DFT results

Crystal  Symmetry  Case  Theory  Result  measured
Mg2Zn3CdO6  P1  -  DFT (PBEsol)  ΔE_f -1.77 eV atom⁻¹  -
L12 CrPt3  Pm-3m  -  LAK  cell volume per atom 15.4 Å3/atom  volume 14.52 Å³/atom (diffraction)
BaZrPt  P4/nmm  -  DFT (PBEsol)  bulk modulus 58 GPa  -
AlGa₂AsO₇  Cm  constrained to the AlGa₂PO₇ lattice  DFT (PBEsol)  lowest optical phonon frequency at Γ (imaginary shown as negative) -30.54 1/cm; ε_∞ (isotropic average) 3.557; orientationally averaged refractive index in the long-wavelength limit 1.886  -